Formula; Space group; Functional; Second-order elastic constant C33 [GPa]; Second-order elastic constant C44 [GPa]; Second-order elastic constant C66 [GPa]; expt.
delta-aluminium oxide hydroxide; #31; PBE+D3; 346; 170; 125; -
perovskite potassium trifluoromagnesate; #221; r2SCAN+D3; 156; 51.5; 51.5; C44 50 GPa (298 K, ultrasonic pulse superposition)